CuFeHf2O6 (copper iron hafnium oxide) (P2_1/c) by PET-OMat, harmonic, on a structure that the potential relaxed and DFT didn't → frequency of the softest zone-centre optic mode with a machine-learning interatomic potential (negative when imaginary) 16 1/cm, MLIP highest zone-center phonon frequency without the non-analytical correction 773 1/cm, phonon ω_min over cell-doubling q (ML potential, < 0 if imaginary) 5 1/cm, wavenumber of the largest imaginary mode from a machine-learned force field (written as negative, 0 if absent) 0 1/cm, maximum phonon frequency (machine-learning potential) 773 1/cm, average phonon frequency from a machine-learning interatomic potential 338 1/cm
Hg2AuInTe4 (mercury gold indium telluride) (I-42m) by r2SCAN+rVV10 → magnetization M 0.0 Bohr magnetons per atom
SiO2 (Ia-3d) by r2SCAN0 → magnetization M 0.0 Bohr magnetons per atom
(011)-oriented Sc2RhIr11Sn2B2 surface (Pmm2) by DFT-r2SCAN → specific surface energy 2.2 J/m2
C7HN (Pnma), (010) surface by DFT-r2SCAN → specific surface energy 0.0 J/m2
Na3Sn (Fm-3m) by DFT-r2SCAN → compression modulus 20 GPa
Co2Sn2Ge (cobalt tin germanide) (P-6m2) by DFT-r2SCAN → formation energy from the elements 0.1 eV per atom
intermetallic Cr3Ni3Pd (Cm) by DFT-r2SCAN → formation energy from the elements 0.1 eV per atom
intermetallic V3Mn2Fe (P-3m1), temperature: 300, mass of: V, mass: 100.0 by Boltzmann equation in r2SCAN, with V's mass set to 100 (remark: without scattering by electrons or spins; metallic, and in good metals electrons carry most of the heat; the lattice part leaves out scattering by electrons, so may be too high) → κl,b (300 K, BTE, r2SCAN, mass substitution on one element) 57.01 W/(m K), κph ∥ c (300 K, phonon BTE, DFT-r2SCAN, modified mass for one element) 57.82 W/(m K)
Fe2O3 (iron oxide) (Imma) by r2SCAN+U → average volume per atom 11 Å³ per atom; vs experimental value: Fe2O3 (R-3c): volume 10.09 Å³/atom (diffraction)
Cr2VO5 (chromium vanadium oxide) (C2/c) by r2SCAN+U → magnetization M 0.0 Bohr magnetons per atom
SrCu2F6 (strontium copper fluoride) (C2/m) by DFT-r2SCAN → maximum local magnetic moment 0.77 μ_B, volume magnetization μ0M 0.00 T, energy advantage of parallel spin alignment over the best alternative arrangement -4 meV per magnetic atom